When AlNbTi4 [P21/m] is calculated with r2SCAN, the calculated band gap is 0.00 eV.
When C23F12K2NPSi [P1] is calculated with HSE06, the calculated band gap is 0.32 eV.
We ran HSE06 on 1T-Sc2CCl2 [P-3m1] and found that its calculated band gap is 1.63 eV.
When MgTeO3 [R-3] is calculated with HSE06, the calculated band gap is 4.59 eV.
When IrMn11Pd6 [Pmm2] is calculated with r2SCAN, the calculated band gap is 0.00 eV.
We ran r2SCAN on Cr6MgSn [I4/mmm] and found that its calculated band gap is 0.00 eV.
When Cu5S4Y [Pnma] is calculated with r²SCAN+rVV10, the calculated band gap is 1.11 eV.
When AlHfNaSe4 [C2/m] is calculated with r2SCAN, the calculated band gap is 1.13 eV.
In experiments on GeS8V4 (F-43m), the band gap is 0.35 eV (cubic lacunar spinel, single crystal, 300 K, infrared reflectivity). When cubic GeS8V4 is calculated with r2SCAN, the calculated band gap is 0.14 eV.
When HfNa2O5Si [P21/c] (NM calculation) is calculated with r2SCAN, the calculated band gap is 4.61 eV.
When GaKTe2 [I4/mcm] is calculated with DD-RSH-CAM with spin-orbit coupling, the calculated band gap is 1.66 eV.
We ran r2SCAN on Mo3Al4B2 [P21/m] and found that its calculated band gap is 0.00 eV.
We ran HSE06 on Ba4CrO12Ru2Sc [P4/mmm] and found that its calculated band gap is 1.89 eV.
Measurements on NaO3Sb (ilmenite, R-3) find a band gap of 3.6 eV. We ran DD-RSH-CAM with spin-orbit coupling on NaO3Sb [I41] and found that its calculated band gap is 6.66 eV.
We ran r²SCAN+rVV10 on Bi2IrSe5 [C2/m] and found that its calculated band gap is 0.00 eV.
We ran r²SCAN+rVV10 on CrITe [R3m] and found that its calculated band gap is 0.93 eV.
When Ni3Ga2Ge [P-62m] is calculated with r2SCAN, the calculated band gap is 0.00 eV.
When HN3Sr2 [Cc] is calculated with HSE06, the calculated band gap is 1.95 eV.
We ran r2SCAN on Co3Ni5Sc2 [C2/m] and found that its calculated band gap is 0.00 eV.
When Ba3N3Ti [P63/m] is calculated with r2SCAN, the calculated band gap is 0.00 eV.
We ran HSE06 on Fe2NiO4 [C2/m] and found that its calculated band gap is 2.52 eV.
When CaF2 (Fm-3m) is measured, the band gap is 11.8 eV (indirect). We ran an optimally tuned hybrid on CaF2 [P4/mmm] and found that its calculated band gap is 10.77 eV.
When AsMg6 [Cmcm] is calculated with r2SCAN, the calculated band gap is 0.00 eV.
When orthorhombic LiMnO2 is calculated with r²SCAN+U, the calculated band gap is 1.87 eV.